We ran r2SCAN on CuAgZnSiSTe3 (space group P1, #1) (under biaxial strain of -1.6% in the (001) plane) and found that its volume is 25.4 Å³/atom.
We ran PET-OMAD-S (machine-learned potential) on Ag3InGa2O6 (space group C2/m, #12) and found that its volume is 12.8 Å³/atom.
We ran r2SCAN+SOC on θ-TaN (space group P-6m2, #187) (under biaxial strain of -0.75% in the (10-10) plane) and found that its volume is 10.6 Å³/atom. As measured, unstrained TaN (P-6m2) has a volume of 10.78 Å³/atom (diffraction).
We ran r2SCAN on Mg3PBrI2 (space group Pm) and found that its volume is 33.1 Å³/atom.